Simulation summary

[PBEsol] TiSi [F-43m, no. 216]: enthalpy of formation = 0.7 eV/atom; vs expt.: TiSi (Pnma): formation enthalpy -145 kJ/mol (direct reaction calorimetry)
[r2SCAN] Hf2Ta3NbC6 [Pm, no. 6], -2% isotropic strain within the (001) plane: lattice parameter a = 5.429 Å, lattice constant b = 3.134 Å, c-axis lattice parameter = 7.918 Å, ρ_calc = 13.12 g cm⁻³, average nearest-neighbor distance = 2.225 Å, min. Nb–1NN distance = 2.230 Å
[r2SCAN] Sc2Ge2S5, 2D form: lattice parameter a = 3.775 Å, average nearest-neighbor distance = 2.597 Å, distance between the outermost atomic planes = 12.12 Å
[optB88-vdW] AsTaF8 [Cmmm], at 0.5 GPa (remark: doubtful): directional harmonic mean hole mass ⟨1/m_h*⟩⁻¹ = 2.734 m_e